First-principles data

Within DFT (r2SCAN), Ba₃CdO₄ (space group Amm2) is found to have a volume per atom of 20.1 Å3/atom.

Fe₃Pt (space group P2/m) was studied in DFT-PBEsol, where its E_f equals -0.02 eV per atom.

TiAuAl (space group P6₃/mmc) (+0.75% biaxial strain parallel to (101̄0)) was studied in DFT (LDA), where its DOS within ~0.2 eV of E_F equals 0.964 states/eV per atom.

Ba₃Ag₂Bi₄ (space group C2/m) was studied in PET-MAD-S 1.6 (machine-learned potential), where its modulus of rigidity (Hill average) equals 14.10 GPa, its polycrystalline Young's modulus (Hill) equals 37.21 GPa, its ν_VRH equals 0.319, its longitudinal wave velocity of the polycrystalline aggregate equals 2.651 km s⁻¹, its transverse elastic wave velocity in the polycrystal equals 1.366 km s⁻¹ and its elastic Debye temperature θ_D equals 138.3 K.

Cd₂Be₅S₇ (space group R3m) was studied in PET-OMat-S (machine-learned potential), where its volume per atom equals 17.4 Å3/atom.

Within DFT-PBEsol, V2W7 (space group P-3m1) is found to have a volume per atom of 15.1 Å3/atom.

alpha-CF₄ (under an applied pressure of 4 GPa) was studied in DFT (LDA), where its calculated energy gap equals 9.67 eV.

Ba₂RuNbO₆ (space group P4/mmm) (P4/mmm ordering, 67% unlike pairs) was studied in hybrid DFT (HSE06) (remark: doubtful: the k-mesh, or the interpolation on it, may be too coarse), where its calculated energy gap equals 0.00 eV.

Within rSCAN, cubic perovskite SrSiO₃ is found to have a volume per atom of 9.8 Å3/atom. Experimentally, SrSiO3 (C2/c) has a volume of 14.92 Å³/atom (293 K, diffraction).

Within DFT-PBEsol, SrY2S3 (space group Immm) is found to have a DOS within ~0.2 eV of E_F of 0.347 states/eV per atom and a relative energy E_rel vs. the P3̄m1 (form 1) polymorph of 31.27 meV atom⁻¹.

MgCrGaO₄ (space group Imma) was studied in BEEF-vdW (remark: not the ground state), where its average electron effective mass equals 0.60 m_0.

Within DFT (r2SCAN), TaTiIr₁₀ (space group Pmmm) (-1% biaxial strain parallel to (001)) is found to have a DOS within ~0.4 eV of E_F of 0.709 states/eV per atom, an elastic strain energy of 5.441 meV atom⁻¹ and a mean in-plane stress (negative in compression) of -6.177 GPa.